Simulation summary

LiPdRhF6 [P-31c]; DFT (r2SCAN); V/N: 11.8 Å3/atom
Be3(AsO4)2·2H2O [C2/c]; an optimally tuned hybrid (PBE-based, with a spin-orbit correction); min. direct gap minus Eg (optimally tuned hybrid DFT): 0.00 eV
Rb2Ni3Te4 [Fmmm]; hybrid DFT (HSE06); calculated electronic band gap: 1.21 eV
ScVH4 [P4/mmm]; DFT (r2SCAN) (remark: the magnetic order is undecided); largest atom-resolved magnetic moment: 1.22 μB; saturation magnetisation μ_0M_s: 0.00 T; magnitude of the spin polarization at the Fermi level: 0.0 %; min(E_non-FM) − EFM: -1 meV per magnetic atom
Au2ZrAl [Fm-3m]; DFT (r2SCAN); formation energy per atom: -0.59 eV atom⁻¹
BeGaAsTe [R3m]; DFT (r2SCAN); formation energy per atom: -0.45 eV atom⁻¹
Fe8Co7Cu [Pm-3m]; DFT (r2SCAN); ρ: 8.35 g/cc; E_compound − E_competing phases: 41 meV per atom; E_coh: 4.80 eV atom⁻¹; total DOS at the Fermi energy: 0.32 per eV per atom
alpha-K2ZnBr4; r2SCAN+rVV10; net magnetization: 0.00 Bohr magnetons per atom
Ba2Sb [I4/mmm]; DFT (r2SCAN); calculated electronic band gap: 0.00 eV
Mn3Os [P4/mmm]; DFT (r2SCAN); largest atom-resolved magnetic moment: 3.61 μB; saturation magnetisation μ_0M_s: 0.81 T; magnitude of the spin polarization at the Fermi level: 17 %; min(E_non-FM) − EFM: -468 meV per magnetic atom
NpGa6 [I4/mcm]; DFT (r2SCAN); largest atom-resolved magnetic moment: 3.79 μB; saturation magnetisation μ_0M_s: 0.00 T; magnitude of the spin polarization at the Fermi level: 0.0 %; min(E_non-FM) − EFM: -23 meV per magnetic atom
Rb2Sn2O3 [R-3m]; G0W0 with the Wannier-Mott model (from r2SCAN); lowest zero-momentum exciton energy EX (G0W0/BSE): 2.44 eV
CrCoB8 [P2/m], spin-paired calculation; DFT (r2SCAN); V/N: 7.2 Å3/atom
KB2F7 [C2]; DFT (PBE); ρ: 1.50 g/cc; E_compound − E_competing phases: 10 meV per atom; E_coh: 5.08 eV atom⁻¹
V2Fe3In [P-3m1]; DFT (PBEsol); calculated electronic band gap: 0.00 eV
Rb2Ni3As4 [Fmmm]; r2SCAN+rVV10; net magnetization: 0.00 Bohr magnetons per atom
Ba3NiFe2O9 [P63mc]; DFT (r2SCAN); net magnetization: 0.53 Bohr magnetons per atom
anti-K2NiF4-type Ca4Sb2O; r2SCAN+rVV10, harmonic; lowest zone-center optical phonon frequency from r2SCAN (imaginary modes shown as negative): 84 cm^-1; highest zone-centre mode frequency from r²SCAN, neglecting LO–TO splitting: 353 cm^-1; minimum r2SCAN phonon frequency at cell-doubling zone-boundary points (negative if imaginary): 41 cm^-1; r2SCAN imaginary soft-mode frequency (most negative value, 0 if none): 0 cm^-1; upper limit of the r2SCAN phonon spectrum: 431 cm^-1; average phonon frequency (r2SCAN): 175 cm^-1
Li2Si2O5 [P1]; DFT (r2SCAN); V/N: 12.1 Å3/atom; vs observed: Li2Si2O5 (Ccc2): volume 11.23 Å³/atom (293 K, diffraction)
Mn5Si3-type Zr5Si3; DFT (PBEsol); formation energy per atom: -0.89 eV atom⁻¹; vs observed: formation enthalpy -138 kcal/mol, or -0.748 eV/atom (298 K)
AuTiS2 [R-3m]; DFT (r2SCAN); modulus of elasticity in shear: 37 GPa; modulus of elasticity: 97 GPa
GdNbO4 [C2/c]; DFT (r2SCAN); interstitial lithium storage capacity: 83 mAh/g; mean potential for lithium intercalation: 0.19 V; maximum lattice strain upon complete lithium intercalation: 14.5 %
FeSbS [Fdd2], spin-paired calculation; DFT (PBE); formation energy per atom: -0.34 eV atom⁻¹
Ba2IrTaS6 [P-3m1], start: r²SCAN; G0W0 from r2SCAN; min. Eg^dir (G0W0, r2SCAN start): 2.00 eV; G₀W₀/r²SCAN gap difference Eg(direct) − Eg(fundamental): 0.24 eV